r2SCAN+D3(BJ) gives Ga2BPAs2 (space group Imm2, #44) ((001) in-plane biaxial strain of +3%, no out-of-plane cell relaxation) a theoretical band gap of 0.59 eV. GGA-PBEsol predicts that MgHg3Se2Te2 (space group Cmmm, #65) has a formation energy of -0.25 eV per atom. SevenNet-l3i5 (machine-learned potential) gives Ni2Cu7 (space group P-31m, #162) a formation energy of 0.01 eV per atom. r2SCAN+rVV10 predicts that Pb2NbSnO6 (space group P4/mmm, #123) (remark: doubtful: it includes the strain energy of another functional's geometry) has a formation energy of -1.95 eV per atom. r²SCAN predicts that BaFeRhO6 (space group P312, #149) (remark: doubtful; without LO-TO splitting) has a highest zone-center phonon of 670 cm⁻¹. GGA-PBEsol predicts that IrPt4Ag3 (space group P3m1, #156) (+1% (0001) biaxial strain) has a density of states within about 0.2 eV of the Fermi level of 1.277 states/eV per atom, a spin polarisation near the Fermi level of 0.91 %, an energy relative to the unstrained cell of 3.539 meV/atom and a mean in-plane stress, positive in tension of 3.499 GPa. MACE-MPA-0 (machine-learned potential) predicts that CaLaRu4Ge4 (space group P4/mmm, #123) has a volume of 19.1 Å³ per atom. HSE06 gives Ca4La4Sb3As (space group Amm2) a density of states within about 0.4 eV of the Fermi level of 0.497 states/eV per atom. EAM (force field) gives ZrPt5Ag2 (space group I4/mmm, #139) a lowest optical phonon at the zone centre (negative if imaginary) of 53.58 cm⁻¹. r²SCAN predicts that Au8Zn2Al (space group C2/m) has a bulk modulus of 116 GPa. PET-OMat-S (machine-learned potential) predicts that Cd2HgS3 (space group Cc, #9) has a shear modulus (Hill average) of 17.45 GPa, a Young's modulus (Hill average) of 47.08 GPa, a Poisson's ratio (Hill average) of 0.349, a longitudinal speed of sound in a polycrystal of 3.709 km/s, a transverse speed of sound in a polycrystal of 1.787 km/s and an elastic Debye temperature of 200.8 K. GGA-PBEsol gives La2In2Ge2O (space group I4/mmm, #139) (in the unit cell of La2Y2Ge2O) an elastic constant C33 of 104.1 GPa, an elastic constant C44 of 21.99 GPa, a Poisson's ratio (Hill average) of 0.260, a longitudinal speed of sound in a polycrystal of 3.906 km/s, a transverse speed of sound in a polycrystal of 2.225 km/s and an elastic Debye temperature of 256.7 K. As measured, Bi4Se3 (R-3m) has a = 4.27, c = 39.97 Å (laitakarite type). r2SCAN+rVV10 predicts that laitakarite (Bi4Se3) (space group R-3m, #166) has a lattice constant a of 4.276 Å, a lattice constant c of 40.76 Å, a density of 8.282 g/cm³ and a mean distance to the nearest neighbour of 2.952 Å. rVV10 predicts that CH3F2NOS (space group P-1, #2) (P = 2 GPa) has an electron effective mass of 1.29 electron masses. BEEF-vdW predicts that SiSn (space group I-4) (-0.8% biaxial strain in the (001) plane) has a volume of 27.6 Å³ per atom. r²SCAN gives ZrTaC2 (space group P-3m1, #164) a volume of 12.0 Å³ per atom. GGA-PBEsol predicts that HfPtSi (space group P-62m, #189) has a bulk modulus of 206 GPa. HSE06 gives AgNaIn2S4 (space group I-42m) a density of 3.960 g/cm³, a mean distance to the nearest neighbour of 2.522 Å, a lattice constant a of 5.660 Å, a lattice constant c of 12.79 Å and a mean distance from the S site to its 4 nearest neighbours of 2.565 Å. MACE-MPA-0+D3(BJ) (machine-learned potential) predicts that Ba3Ga3Si2SbO14 (space group P321) has an elastic constant C44 of 54.69 GPa, a Poisson's ratio (Hill average) of 0.298, a longitudinal speed of sound in a polycrystal of 5.518 km/s, a transverse speed of sound in a polycrystal of 2.959 km/s and an elastic Debye temperature of 404.4 K. In the lab, Nb2SnO6 (C2/c) shows an optical gap of 2.33 eV (roughly, with about 2.45 eV in most powders from a flux, at an unstated temperature, by diffuse reflectance). vdW-DF-C09 gives Nb2SnO6 (space group C2/c) a theoretical band gap of 1.75 eV. GGA-PBEsol predicts that HfTiGe2O8 (space group Imm2) (+1.5% biaxial strain in the (001) plane, other dimensions held) (remark: doubtful: two programs disagree under PBEsol) has an energy relative to the unstrained cell of 6.166 meV/atom. GGA-PBEsol predicts that Ti2PdAuGa4 (space group Amm2) has a density of states within about 0.2 eV of the Fermi level of 0.701 states/eV per atom. LDA gives gray As (uniaxial strain ε = +1% along [1-100]) a lowest optical phonon at the zone centre (negative if imaginary) of 155.3 cm⁻¹. MACE-MPA-0 (machine-learned potential) predicts that La2PdCuSb2O2 (space group P-4m2) has a lowest optical phonon at the zone centre (negative if imaginary) of 56.09 cm⁻¹.